First-principles data

HgBeSe₂ (I4̄2d, no. 122) | r²SCAN+rVV10 | volume 22.1 Å³/atom
Be2ScTaO6 (R-3) | r2SCAN meta-GGA | volume 10.0 Å³/atom
BaLa₄Si₃O₁₃ (P2₁/m, no. 11) | r2SCAN meta-GGA | volume 14.6 Å³/atom
ScTi₂B₂N₂ (R3̄m, no. 166) | r2SCAN meta-GGA | volume 9.6 Å³/atom
KAsS2 (C2/c) | r²SCAN+rVV10 | volume 27.7 Å³/atom
1T-GeS₂ | r²SCAN+rVV10 | volume 19.8 Å³/atom; vs experimental value: GeS2 (I-42d): volume = 22.88 Å³/atom (diffraction)
TlPb3Cu2GaSiO8 (P-1) | r²SCAN+U | volume 17.4 Å³/atom
ScCrS₃ (P6₃22, no. 182) | r2SCAN meta-GGA | volume 19.1 Å³/atom